Calculated properties

InGaAs2 in Cm | DFT (PBEsol) | atomic volume 25.3 Å3/atom
MgLiP in Pnma | revPBE | calculated VBM–CBM gap 0.66 eV [observed: MgLiP (F-43m): band gap = 2.43 eV (optical)]
γ-HFeO2 in Cmcm, at 10 GPa | DFT (PBEsol) (remark: not the ground state; doubtful: it relaxed to a cell whose proportions differ from the given one's by over 8%) | density of states N(E) averaged over approximately EF ± 0.2 eV 0.594 states/eV per atom | spin polarization near the Fermi level -95.65 % | maximum atom-resolved spin moment 0.932 Bohr magnetons [observed: HFeO2 (Pnma) at ambient pressure: ordered moment = 4.45 μB (powder, for Fe, neutron diffraction)]
HfPtSi2 in Pmn21 | DFT (PBE) | lattice parameter along the a axis 4.106 Å | b-axis length 5.770 Å | lattice parameter c 5.293 Å | volumetric mass density 11.38 g/cm^3 | mean NN distance 2.596 Å | shortest center-to-vertex distance in the Si coordination polyhedron 2.540 Å
HfNiSi4 in R-3m | MACE-MPA-0 (machine-learned potential) | incompressibility 110 GPa
Al3PAsSb in P3m1, at 8 GPa | PBE+D2 (remark: doubtful: the gap is so narrow that the bands may be inverted) | CBM effective mass 0.32 m0
LuMnNi4In2 in R-3m | PET-OMat-S (machine-learned potential) | C44 22.24 GPa
α-Ti3C2Al | SCAN (remark: doubtful: it includes the strain energy of another functional's geometry) | formation energy per atom -0.91 eV per atom
TiPBr in P-6m2 | rVV10 (remark: without LO-TO splitting) | maximum zone-center phonon frequency (no LO-TO splitting) 420 cm⁻¹
YScN2 in P4/mmm, -1% uniaxial strain along [110] | vdW-DF2 | strain energy 1.131 meV atom⁻¹ | stress along the uniaxial loading direction (positive for tension) -2.671 GPa
ordered Ga0.875In0.125As in Pm | HSE06@PBE | calculated VBM–CBM gap 0.99 eV
SnMgS2 in P4mm, at 4 GPa | MS2 | calculated VBM–CBM gap 0.00 eV